{"compound": "C1 Ge2 Sn3", "space_group": "Imm2", "system": "pressure: 6 GPa", "method": "GGA-PBEsol", "theoretical band gap [eV]": 0.00}
{"compound": "Ge2 Pb3 Sn1", "space_group": "I-4m2", "system": "ε_biax = -1.5% in the (001) plane", "method": "r²SCAN", "theoretical band gap [eV]": 0.00}
{"compound": "Zr2TiPtS8", "space_group": "P2/m", "method": "LDA", "theoretical band gap [eV]": 0.35}
{"compound": "CsAuSe2", "space_group": "P4/mbm", "method": "TASK", "theoretical band gap [eV]": 1.47}
{"compound": "Mg1 Se2 Te4 Zn5", "space_group": "P3m1", "method": "HSEsol", "theoretical band gap [eV]": 1.62}
{"compound": "Ag1 Ni4 Pd1", "space_group": "F-43m", "system": "keeping the PdCu4Ag lattice", "method": "GGA-PBEsol", "theoretical band gap [eV]": 0.00}
{"compound": "Co2 Fe1 Mn1 Ni4", "space_group": "Pmm2", "method": "GGA-PBEsol", "theoretical band gap [eV]": 0.00}
{"compound": "Cd1 Co1 Cs1 H6", "space_group": "P312", "system": "pressure: 3 GPa", "method": "DD-r²SCANH", "remark": "doubtful: the k-points may have missed a band edge, or a crossing of bands", "theoretical band gap [eV]": 4.28}
{"compound": "cadmium aluminum oxide", "space_group": "P21/m", "system": "ε_biax = -2% in the (001) plane", "method": "HSE", "theoretical band gap [eV]": 4.07}
{"compound": "MoPt2Se5Te", "space_group": "Cm", "system": "+1.5% uniaxial strain along [010]", "method": "HSE", "theoretical band gap [eV]": 0.47}
{"compound": "C14H4Se12", "space_group": "P-1", "method": "GW (G₀W₀@r²SCAN)", "theoretical band gap [eV]": 2.26}
{"compound": "chalcopyrite copper gallium ditelluride", "method": "r²SCAN", "theoretical band gap [eV]": 0.72, "experiment": "band gap 1.24 eV (chalcopyrite)"}
{"compound": "Al4 As6 B1 In1", "space_group": "Cm", "method": "r²SCAN", "theoretical band gap [eV]": 0.55}
{"compound": "Pd2 Pu1 Si2", "space_group": "I4/mmm", "system": "ε_biax = +0.8% in the (110) plane", "method": "HSE", "theoretical band gap [eV]": 0.00}
{"compound": "Zr3Ti3GaBi2", "space_group": "P-62m", "system": "+1.6% biaxial strain in the (0001) plane", "method": "BLYP", "theoretical band gap [eV]": 0.00}
{"compound": "Al4 Ba1 Pb1 Se4 Te4", "space_group": "C222", "system": "keeping the BaCaAl4Se4Te4 lattice", "method": "evGW0@r²SCAN", "theoretical band gap [eV]": 2.56}
{"compound": "Ge4 Hf1 Ni4 Zr2", "space_group": "Immm", "method": "LDA", "theoretical band gap [eV]": 0.00}
{"compound": "O", "space_group": "I4/mmm", "system": "at 4 GPa, started as Fmmm", "method": "rev-vdW-DF2", "remark": "doubtful: the cell's symmetry or starting geometry may have kept it from a lower structure", "theoretical band gap [eV]": 0.00}
{"compound": "Cr3Sn", "space_group": "Pm-3n", "system": "on the lattice of Cr3Al", "method": "WC", "theoretical band gap [eV]": 0.00}
{"compound": "O5 Pr2 S2 Zr2", "space_group": "I4/mmm", "system": "pressure: 10 GPa", "method": "TASK", "theoretical band gap [eV]": 0.49}
{"compound": "O8 P2 Pb1 Ti1", "space_group": "C2/m", "method": "Hartree-Fock", "theoretical band gap [eV]": 12.45}
{"compound": "Cd1 Ga1 Ge1 In1 N4", "space_group": "I-4", "system": "-1% uniaxial strain parallel to [100]", "method": "HSE", "theoretical band gap [eV]": 1.82}
{"compound": "In1 K1 Se2", "space_group": "R-3m", "method": "GGA-PBEsol", "theoretical band gap [eV]": 1.13, "experiment": "In1 K1 Se2 (C2/c): optical gap 2.71 eV (at an unstated temperature, from a Tauc plot of absorption, on a film)"}
{"compound": "Hf2 S3 Te3 Zr1", "space_group": "P3m1", "method": "HSE", "theoretical band gap [eV]": 0.00}
{"compound": "TlInSn2Bi2", "space_group": "Cm", "method": "HSE", "theoretical band gap [eV]": 0.00}
{"compound": "coesite (silicon(IV) oxide)", "system": "ε_biax = +0.8% in the (010) plane", "method": "HSE", "theoretical band gap [eV]": 7.62, "experiment": "unstrained SiO2 (quartz, P3121): band gap 9.0 eV (approximate)"}
{"compound": "In7As3Sb4", "space_group": "R3", "method": "HSE", "theoretical band gap [eV]": 0.25}
{"compound": "Al1 Au1 Nb2", "space_group": "I4/mmm", "method": "HSE", "theoretical band gap [eV]": 0.00}
{"compound": "fcc argon", "system": "pressure: 4.5 GPa", "method": "HSE06+D3", "theoretical band gap [eV]": 10.93, "experiment": "Ar (fcc, Fm-3m) at ambient pressure: band gap 14.2 eV"}
{"compound": "ordered Sr2AsCl0.5Br0.5", "space_group": "Cmmm", "system": "P2/m-type order, 62% pairs of dissimilar atoms", "method": "HSE", "theoretical band gap [eV]": 0.62}
{"compound": "hexaindium heptasulfide", "space_group": "P21/m", "system": "+1.6% uniaxial strain parallel to [010]", "method": "HSE", "theoretical band gap [eV]": 0.82, "experiment": "unstrained In6S7 (P21/m): band gap 0.64 eV (single crystal, electrical conductivity and Hall coefficient against temperature)"}
{"compound": "Al1 As2 In2 P1", "space_group": "P3m1", "method": "GGA-PBEsol", "theoretical band gap [eV]": 0.36}